Crystal & Symmetry & System & Functional & Result & lab value \\
\hline
K4SnS4 & P-43m & (001) plane strained biaxially by +1.5% & PBE & conduction-band effective mass 0.41 m_e & - \\
CoCrCl6 & - & sheet, +1% uniaxial strain along a shortest lattice vector & LDA & conduction band minimum below the vacuum level 5.47 eV & - \\
PdAu & R-3m & - & SCAN & density of states within about 0.2 eV of the Fermi energy 0.604 states/eV per atom; ⟨vF⟩ 5.405 10⁵ m/s & - \\
GeSi5N8 & Pm & - & PET-OMat-S (machine-learned potential) & atomic volume 10.9 Å3/atom & - \\
Mg2Zn3O5 & Imm2 & - & HSE06@PBE & calculated Eg (direct) 3.396 eV & Zn0.6Mg0.4O (alloy, wurtzite, P63mc): optical gap 4.35 eV (film, 298 K, direct-gap plot, excitonic edge, barrier layer, optical transmittance) \\
MnP-type WP & - & at 3 GPa & r2SCAN+SOC & calculated bandgap energy 0.00 eV & WP (Pnma) at ambient pressure: band gap 0 eV (a metal, no gap) \\
Mg3Zn4S2Se5 & R3m & +3.38% shear strain between [1-100] and [0001] & PBE+D3 & calculated Eg (direct) 1.374 eV & - \\
Cu2ZnO4 & I41/amd & - & PBEsol & calculated bandgap energy 0.29 eV & - \\
alpha-PbO & P4/nmm & - & optB88-vdW & atomic volume 22.1 Å3/atom & volume 19.67 Å³/atom (182 K, diffraction) \\
MgLa2TiO6 & P4/mmm & - & PW91 & hole effective mass mh* harmonically averaged over directions 0.949 m_e & - \\
CoNi4Si10 & R-3m & at 3 GPa & PBE & density of states within about 0.4 eV of the Fermi energy 0.236 states/eV per atom & - \\
MoGeSi & Cmmm & +2.4% uniaxial strain along [001] & PBE & first-shell Si bond distance (max.) 2.755 angstrom; average transverse strain -0.309 % & - \\